First-principles data

| Compound | Space group | System | Functional | Remark | Result | expt. |
|---|---|---|---|---|---|---|
| Ni2AgAl | Fm-3m | on the lattice of Ni2GaAl | PET-OMat-S (machine-learned potential) | without LO-TO splitting | top zone-centre optical mode 308 cm^-1 | - |
| CdZnSSe | P3m1 | - | Stillinger-Weber (force field) | - | average volume per atom 23.6 Å³/atom | - |
| WMo3S3Se5 | P3m1 | - | HSE06@PBE | - | calculated VBM–CBM gap 0.78 eV | - |
| AlB2-type ErSi2 | - | - | r2SCAN+D4 | - | spin polarization near E_F -58.08 %; maximum spin magnetic moment on a single atom 2.724 μ_B | - |
| AgCuS | Cmcm | under biaxial strain of +1.5% in the (001) plane | GGA-PBE | - | strain energy per atom 3.286 meV/atom; ⟨σ_∥⟩ (tension positive) 1.876 GPa | - |
| Cs2SnBr6 | Fm-3m | - | LDA | - | wavenumber of the lowest-lying optical phonon at the Brillouin zone centre (negative if imaginary) 41.74 cm^-1 | - |
| W3MoO12 | P4 | under biaxial strain of -1.5% in the (001) plane | HSE06@PBE | - | calculated direct gap E_g,dir 2.487 eV | - |
| Ge2SbScS5 | P3m1 | - | rev-vdW-DF2 | - | average volume per atom 21.4 Å³/atom | - |
| B3 AlAs | - | pressurized to 6 GPa | GFN1-xTB (tight binding) | - | average volume per atom 20.2 Å³/atom | AlAs (F-43m) at ambient pressure: volume 22.67 Å³/atom (diffraction) |
| Sc2InN3 | P-3m1 | lattice fixed to that of Sc2GaN3 | GW (G0W0@PBE) | - | calculated direct gap E_g,dir 3.201 eV | - |
| Lu2TaNbO8 | P2 | -2.25% axial strain in the [100] direction | HSE06@PBE | - | calculated direct gap E_g,dir 6.002 eV | - |
| SnSi2CGe2 | Imm2 | under biaxial strain of +2% in the (001) plane | LDA | doubtful: the k-mesh, or the interpolation on it, may be too coarse | DOS within ~0.2 eV of E_F 0.213 states/eV per atom | - |